DFT results

Ti2SiGe (Pmmm); GGA-PBEsol; density of states within about 0.2 eV of the Fermi level 0.580 states/eV per atom
SrReSbBi (I4/mmm); r²SCAN; density of states within about 0.2 eV of the Fermi level 0.584 states/eV per atom
LaRh2InBi (I4mm); LAK; density of states within about 0.2 eV of the Fermi level 0.588 states/eV per atom
PtPdMn2 (P4mm); GGA-PBE (remark: not the ground state); density of states within about 0.2 eV of the Fermi level 1.166 states/eV per atom; mean Fermi velocity 2.478 10⁵ m/s; spin polarisation near the Fermi level 40.77 %; largest spin moment on one atom 3.060 μB; Drude plasma energy (mean over directions) 4.586 eV; Drude plasma energy (in the basal plane) 4.711 eV; vs experiment: PtPdMn2 (L1_0 (CuAu-I type), Pt/Pd disordered, P4/mmm): ordered moment 4.093 μB (for Mn, 296 K, neutron powder diffraction)
CdInGe (F-43m); GGA-PBEsol; density of states within about 0.2 eV of the Fermi level 0.575 states/eV per atom; mean Fermi velocity 8.584 10⁵ m/s; Drude plasma energy (mean over directions) 7.377 eV; resistivity times mean free path, ρλ (mean over directions) 9.187 10⁻¹⁶ Ω m²
Li2LaAl (Fm-3m); GGA-PBE; density of states within about 0.2 eV of the Fermi level 0.325 states/eV per atom; shear modulus (Hill average) 25.20 GPa; Young's modulus (Hill average) 62.62 GPa; elastic constant C11 72.09 GPa; elastic constant C12 24.68 GPa; elastic constant C44 26.25 GPa
PtAgCu2 (P2/m), under biaxial strain of -1% in the (001) plane; GGA-PBEsol; density of states within about 0.2 eV of the Fermi level 0.352 states/eV per atom; mean Fermi velocity 7.143 10⁵ m/s; energy relative to the unstrained cell 2.887 meV/atom; mean in-plane stress, positive in tension -3.378 GPa
Hf3As2S3 (P-62m), fixed Hf3P2S3 cell; GGA-PBEsol; density of states within about 0.2 eV of the Fermi level 0.159 states/eV per atom
WVS2Te2 (P-6m2), fixed WMoS2Te2 cell; LDA; density of states within about 0.2 eV of the Fermi level 0.508 states/eV per atom; spin polarisation near the Fermi level -18.41 %; largest spin moment on one atom 0.667 μB
ordered Ti3In0.5Al0.5C (P4/mmm), +2.25% shear, axes [001] and [100]; r²SCAN; density of states within about 0.2 eV of the Fermi level 0.601 states/eV per atom; energy relative to the unstrained cell 2.140 meV/atom; shear stress 2.083 GPa
Ti2CdN2 (P4mm), 10 GPa; GGA-PBE; density of states within about 0.2 eV of the Fermi level 0.430 states/eV per atom
NbSSe, sheet, on the lattice of MoSSe; GGA-PBEsol; density of states within about 0.2 eV of the Fermi level 0.905 states/eV per atom